Calculated properties

Formula & Symmetry & System & observed & Functional & Result \\
\hline
monoclinic Al2S3 (dialuminum trisulfide) & Cc, no. 9 & - & - & DFT-PBEsol & shear modulus (Hill average) 23.95 GPa; Young's modulus (Hill average) 58.01 GPa; Poisson's ratio (Hill average) 0.211; longitudinal speed of sound in a polycrystal 5.277 km/s; transverse speed of sound in a polycrystal 3.193 km/s \\
wurtzite ZnS & P63mc & - & C13 = 50.9 GPa, C33 = 140 GPa (single crystal, ultrasonic), C44 = 28.6 GPa, Poisson's ratio = 0.31 (single crystal); ZnS (sphalerite, F-43m): longitudinal speed of sound = 5.31 km/s (mean value for mineral), transverse speed of sound = 2.56 km/s (mean value for mineral) & DFT-PBEsol & elastic constant C13 46.91 GPa; elastic constant C33 148.2 GPa; elastic constant C44 28.36 GPa; Poisson's ratio (Hill average) 0.312; longitudinal speed of sound in a polycrystal 5.428 km/s; transverse speed of sound in a polycrystal 2.836 km/s \\
δ′-niobium(III) nitride & P63/mmc, no. 194 & -1.2% biaxial strain in the (0001) plane & unstrained NbN (phase not stated): resistivity = 60 μΩ cm (300 K, prepared by powder nitridation) & DFT (r2SCAN) & phonon-limited resistivity at 300 K 18 μΩ cm \\
GaAlN2 & P4/mmm & - & - & PET-OMat-S (machine-learned potential) & lowest optical phonon at the zone centre (negative if imaginary) 218.9 cm⁻¹; mean lattice thermal conductivity at 300 K 18.41 W/(m K); lattice thermal conductivity across the c axis at 300 K 20.29 W/(m K); lattice thermal conductivity along the c axis at 300 K 14.65 W/(m K); mean lattice thermal conductivity at 300 K with a single isotope of each element 18.53 W/(m K) \\
zinc-blende ZnSe & F-43m, no. 216 & - & volume = 22.76 Å³/atom (diffraction) & Stillinger-Weber (force field) & volume 23 Å³ per atom \\
clausthalite (lead monoselenide) & - & +0.75% biaxial strain in the (001) plane & - & GFN1-xTB (tight binding) & energy relative to the unstrained cell 2.586 meV/atom; mean in-plane stress, positive in tension 2.088 GPa \\
fluorite-type lutetium dihydride & - & at 4 GPa & LuH2 (cubic fluorite, Fm-3m) at ambient pressure: resistivity = 9.3 μΩ cm (295 K, four-probe resistivity) & DFT (r2SCAN) & phonon-limited resistivity at 300 K 13 μΩ cm \\
hexagonal HfZr3N4 & P-6m2, no. 187 & - & - & PET-MAD-S 1.6 (machine-learned potential) & volume 12 Å³ per atom \\